Computed values

Q: What does r2SCANh give for Cu2ZrSSeTe in P-1?
A: The theoretical widest gap near the Fermi level is 0.792 eV and the theoretical gap between filled and empty levels is 0.792 eV.

Q: What does PET-OMAD-S (machine-learned potential) give for a neutral In_Al center (site 1 of 3) in Sc6InAl5 intermetallic in Immm (supercell size: 24 atoms, reference: pure elements)?
A: The formation energy is 0.0 eV.

Task: estimate the HSE result for a (11-20)-oriented surface of sodium gallium silicide NaGaSi in P6_3/mmc (6.1 Å slab).
Answer: electron affinity 4.2 eV

Task: estimate the r²SCAN result for Ba4CaAg intermetallic in P4/mmm.
Answer: formation energy -0.1 eV/atom

Task: estimate the MACE-MPA-0 (machine-learned potential) result for a neutral Sc_Fe center in ScMnFe4 intermetallic in F-43m (supercell size: 24 atoms, reference: pure elements).
Answer: formation energy 1.0 eV

Task: estimate the vdW-DF3-opt1 result for a Mo_Ta center in GaTa2C MAX phase (substituted fraction x = 1/16) (remark: doubtful: it includes the strain energy of another functional's geometry).
Answer: substitution energy 0.8 eV

Task: estimate the MS1 result for Cu3KRb2AsP in R3m.
Answer: formation energy -0.3 eV/atom

Q: What does GGA-PBEsol give for the strontium copper indium sulfide SrCuInS3 in P2_1/m?
A: The mean electron effective mass is 0.22 m_e.

Q: What does HSE give for a neutral Br-on-In antisite (site 2 of 2) in CaIn2PbBr6 in R3 (30-atom cell)?
A: The theoretical gap between filled and empty levels is 1.828 eV.

Task: estimate the r²SCAN result for a (110)-oriented surface of barium scandium gold telluride BaScAuTe3 in Cmcm (4.2 Å slab) (remark: doubtful: the cells may differ in a second way, such as a distortion that only some of them made, so their differences needn't come from the stated change).
Answer: electron affinity 3.8 eV

Task: estimate the r²SCAN result for U4B3C5 in Pmm2.
Answer: lattice constant a 3.233 Å, lattice constant b 3.645 Å, lattice constant c 11.80 Å, density 12.47 g/cm³, mean distance to the nearest neighbour 1.813 Å and mean distance from U to its 11 nearest neighbours 2.590 Å

Q: What does OFR2 give for the nickel hafnium phosphide NiHfP2 in P4/nmm (remark: doubtful: the average over energy may be far from the value at the Fermi level itself, and can even change the other way)?
A: The density of states within about 0.4 eV of the Fermi level is 0.513 states/eV per atom.

Task: estimate the WC result for a Ge_Si center in Ba2SiSe4 in P2_1/m (substituted fraction x = 1/4) (remark: doubtful: it includes the strain energy of another functional's geometry).
Answer: substitution energy 0.9 eV

Q: What does GGA-PBEsol give for Ag substituting for Ir in fcc Ir in Fm-3m (1 in 27)?
A: The substitution energy is 1.7 eV.

Q: What does HSE12 give for a (11-20)-oriented surface of lithium peroxide (LiO) in P-6m2 (9.3 Å slab)?
A: The theoretical smallest direct gap is 4.398 eV.
Experimentally, bulk LiO (P63/mmc) has an optical gap of 3.0 eV (powder, 295 K, UV/Vis diffuse reflectance).

Task: estimate the r²SCAN result for a Ti_Cu center in stannite-type CZGSe (substituted fraction x = 1/8).
Answer: substitution energy -0.4 eV

Task: estimate the HSE result for V7ZrC4S4 in P-3m1 (middle one of the dopant pairs) (remark: doubtful: it includes the strain energy of another functional's geometry).
Answer: interaction energy of the pair (negative for attraction) 0.201 eV

Q: What does GGA-PBEsol give for the (100) surface of FrNa2SbS4 in I-42m (3.7 Å film)?
A: The surface energy is 0.3 J/m2.

Q: What does r²SCAN give for SnZn8Sr4GeSi6 in I-42m?
A: The density is 5.152 g/cm³, the mean distance to the nearest neighbour is 2.663 Å, the lattice constant a is 6.129 Å, the lattice constant c is 21.16 Å, the mean distance from Ge to its 4 nearest neighbours is 2.564 Å and the mean distance from Sn to its 4 nearest neighbours is 2.698 Å.

Task: estimate the HSE result for Ta3V3Co10 intermetallic in Imm2.
Answer: theoretical band gap 0.0 eV

Task: estimate the r²SCAN result for a neutral H interstitial in FeCo6Ge in P-6m2 (24-atom cell, from the pure elements).
Answer: formation energy 0.0 eV

Q: What does r2SCAN+D3(BJ) give for ordered ZrSe0.75Te1.25 in Pm?
A: The mean spacing of the layers is 6.582 Å.

Task: estimate the HSE result for a Zn_Ge center in L12 Ni3Ge (substituted fraction x = 1/8).
Answer: substitution energy 1.1 eV

Task: estimate the HSE06+D3(BJ) result for a Si_Ga center (next to 1 In and 3 Se) in GaIn2TeSe2 in P3m1 (Si doping level: 16.7%).
Answer: theoretical widest gap near the Fermi level 0.307 eV and theoretical gap between filled and empty levels 0.000 eV

Q: What does LDA give for a neutral V_Sn center (site 1 of 2) in lead tin telluride Pb4Sn3Te7 in P-1 (supercell size: 28 atoms, reference: pure elements) (remark: doubtful: it includes the strain energy of another functional's geometry)?
A: The formation energy is 1.3 eV.

Q: What does r2SCAN+rVV10 give for a Ge_C center in rubidium copper carbide RbCuC2 in P4_2/mmc (substituted fraction x = 1/16)?
A: The substitution energy is 2.1 eV.

Q: What does HSE12 give for Ga3AlP2Sb2 in Pm?
A: The theoretical band gap is 0.9 eV.

Q: What does GGA-PBEsol give for TiAu2 intermetallic in P4/nmm?
A: The density of states within about 0.4 eV of the Fermi level is 0.494 states/eV per atom.

Q: What does HSE12 give for LaPd2Ga in R-3m?
A: The density of states within about 0.4 eV of the Fermi level is 0.402 states/eV per atom.

Task: estimate the MACE-MPA-0 (machine-learned potential) result for the hafnium zirconium cobalt silicide HfZr2Co4Si4 in Imm2.
Answer: shear modulus (Hill average) 112.6 GPa, Young's modulus (Hill average) 283.1 GPa, highest zone-centre vibration of the computed cell 414.0 cm⁻¹, energy of mixing from Hf3Co4Si4 and Zr3Co4Si4 in the Immm structure -7.103 meV/atom, Poisson's ratio (Hill average) 0.257 and longitudinal speed of sound in a polycrystal 6.757 km/s

Q: What does HSE give for a (100)-oriented surface of Sc2Pd2Sn intermetallic in P4/mbm (11.2 Å slab) (remark: doubtful: it includes the strain energy of another functional's geometry)?
A: The surface energy is 1.4 J/m2.

Q: What does r2SCAN+rVV10 give for a Mn_Li center (site 1 of 2) in lithium hexafluoroplumbate (Li2PbF6) in R3 (substituted fraction x = 1/8)?
A: The substitution energy is 0.3 eV.